Simulation summary

Within MACE-MPA-0 (machine-learned potential), trigonal Cu$_{2}$ZnSnO$_{4}$ (space group No. 164) is found to have a bulk modulus B of 114 GPa.
Within MACE-MPA-0 (machine-learned potential), monoclinic CoIrNi$_{2}$Ge$_{4}$ (space group No. 6) is found to have a bulk modulus B of 139 GPa.
In the lab, Si (Fd-3m) shows a bulk modulus of 99.2 GPa. Within PBEsol, hexagonal diamond Si (space group No. 194) is found to have a bulk modulus B of 94 GPa.
Ti3NbSi2Ge2 (space group Pmmm) was studied in PET-OMAD-S (machine-learned potential), where its bulk modulus B equals 134 GPa.
WMo2N3 (space group P63/mmc) was studied in PET-MAD-S 1.6 (machine-learned potential), where its bulk modulus B equals 309 GPa.
trigonal HfZrVN$_{3}$ (space group No. 164) (P-3m1 order with 33% unlike pairs) was studied in PET-MAD-S 1.6 (machine-learned potential), where its bulk modulus B equals 235 GPa.
monoclinic CoNi$_{3}$GeSi$_{3}$ (space group No. 6) was studied in GFN1-xTB (tight binding) (remark: doubtful: it relaxed to a cell whose proportions differ from the given one's by over 8%), where its bulk modulus B equals 107 GPa.
rhombohedral HgSnS$_{3}$ (space group No. 148) was studied in PET-OMat-S+D3(BJ) (machine-learned potential), where its bulk modulus B equals 46 GPa.
trigonal TiCrN$_{2}$ (space group No. 156) was studied in PET-OMat-S (machine-learned potential), where its bulk modulus B equals 233 GPa.
rhombohedral InBAsSb (space group No. 160) was studied in PET-MAD-S 1.6 (machine-learned potential), where its bulk modulus B equals 66 GPa.
Ag2CdPb (space group Pmm2) was studied in SevenNet-l3i5 (machine-learned potential), where its bulk modulus B equals 53 GPa.
HfTe2 (space group P63mc) was studied in PBE+D3(BJ), where its bulk modulus B equals 30 GPa.
Measurements on Zr (P6/mmm) find a bulk modulus of 90 GPa (synchrotron X-ray diffraction). ω-Zr was studied in PBEsol, where its bulk modulus B equals 101 GPa.
orthorhombic Ni$_{3}$Cu$_{3}$In$_{2}$ (space group No. 25) was studied in PET-OMat-S (machine-learned potential), where its bulk modulus B equals 136 GPa.
orthorhombic ScPb$_{2}$TaO$_{6}$ (space group No. 38) was studied in PBEsol, where its bulk modulus B equals 121 GPa.
Within GFN1-xTB (tight binding), rhombohedral SnGeSi$_{8}$ (space group No. 160) is found to have a bulk modulus B of 78 GPa.